First-principles data

When the (010) surface of iron nickel boride (FeNiB2) (Pmn2_1) (15.6 Å thick film) is calculated with r2SCAN (remark: doubtful), the electronic density of states near the Fermi level (within about 0.2 eV) is 0.451 states/eV per atom.
When the (010) surface of W2MoN3 (Cm) (4.3 Å film) is calculated with r2SCAN+D3(BJ)-ATM (remark: doubtful: it includes the strain energy of another functional's geometry), the surface formation energy is 2.4 J/m2.
We ran PBEsol on Zn2STe (P3m1) and found that its unit-cell parameter a is 4.041 angstrom and its lattice constant c is 19.86 angstrom.
When CuAu-type NaBi is calculated with LDA, the electronic density of states near the Fermi level (within about 0.4 eV) is 0.395 states/eV per atom.
When In2Ga4PAs5 (Pmm2) is calculated with HSE06@PBE, the calculated largest eigenvalue gap in the neighborhood of the Fermi level is 1.020 eV and the calculated energy gap between occupied and unoccupied states is 1.020 eV.
When O substituting for C in HfC (I4/mmm) (under +0.5% of biaxial strain in the (001) plane, 1 in 16) is calculated with PBEsol, the unit-cell parameter a is 3.272 angstrom, the lattice constant c is 4.591 angstrom, the average distance from the dopant site to its 6 nearest neighbors is 2.355 angstrom and the change in average atomic volume is -0.116 %.
We ran PBE on Mg-site In (In_Mg) in magnesium gallium aluminum oxide (Mg2GaAl3O8) (C2/m) (substituted fraction x = 1/4) and found that its unit-cell parameter a is 10.10 angstrom, its unit-cell edge length b is 5.864 angstrom, its lattice constant c is 5.923 angstrom, its average distance from the dopant site to its 6 nearest neighbors is 2.173 angstrom and its change in average atomic volume is 5.045 %.
When the (010) surface of Ge3SSeTe (Cm) (4.0 Å thick film) is calculated with RPBE, the ionisation energy is 4.9 eV.
We ran r2SCAN on Zr2TiSi3O12 (P2) (remark: doubtful) and found that its harmonic mean of the directional hole effective masses is 2.268 m_0.
When the (010) surface of Li2Ga intermetallic (Cmcm) (14.0 Å thick film) is calculated with PBEsol+D3(BJ), the surface formation energy is 1.7 J/m2.
We ran MS2 on an isolated sheet of GaSBr (Pmmn) (number of layers: 1) and found that its ionisation energy is 6.6 eV.
We ran AM05 on Ga3As2Sb (Imm2) (remark: doubtful: it includes the strain energy of another functional's geometry) and found that its ΔHf is -0.3 eV/atom.
We ran PBE on Co (Fm-3m) and found that its electronic density of states near the Fermi level (within about 0.4 eV) is 1.103 states/eV per atom, its spin polarisation of the electronic states near the Fermi level is -71.53 % and its largest local magnetic moment (spin contribution) is 1.755 μ_B. Experimentally, Co (cubic close-packed (fcc), nanocrystalline, Fm-3m) has an ordered moment of 1.8 μB (film, 21.6 nm, for Co, 300 K, SQUID magnetometry).
When the (010) surface of Nb2AsP (Imm2) (3.4 Å film) is calculated with optB88-vdW (remark: doubtful: it includes the strain energy of another functional's geometry), the surface formation energy is 2.0 J/m2.
We ran r2SCAN on a slab cut parallel to the (100) plane of KMgBi intermetallic (roughly 7 angstroms thick, using the ordered phase's crystallographic axes) and found that its E_vac − E_CBM is 3.0 eV.
We ran MACE-MPA-0 (machine-learned potential) on neutral antisite Th on the Pt sublattice (Th_Pt) (4-fold site) in thorium platinum silicide (ThPt2Si2) (P4/nmm) (relative to the pure elements, supercell of 30 atoms) and found that its formation enthalpy is 3.4 eV.